DFT results

SCAN run on arsenic (As) in No. 229, under 0.5 GPa pressure finished: volume = 18.0 Å3/atom; vs expt.: As (R-3m) at ambient pressure: volume = 21.30 Å³/atom (4 K, diffraction)
WC run on ZrNb2 in Fd-3m finished: theoretical Eg = 0.00 eV
GGA-PBEsol run on N5 Sc4 V1 in No. 166 finished: average DOS within approximately ±0.2 eV of the Fermi level = 0.193 states/eV per atom
SevenNet-0 (machine-learned potential) run on Si3 Sn1 in No. 51, under uniaxial strain of +1.5% in the [010] direction finished: volume = 23.5 Å3/atom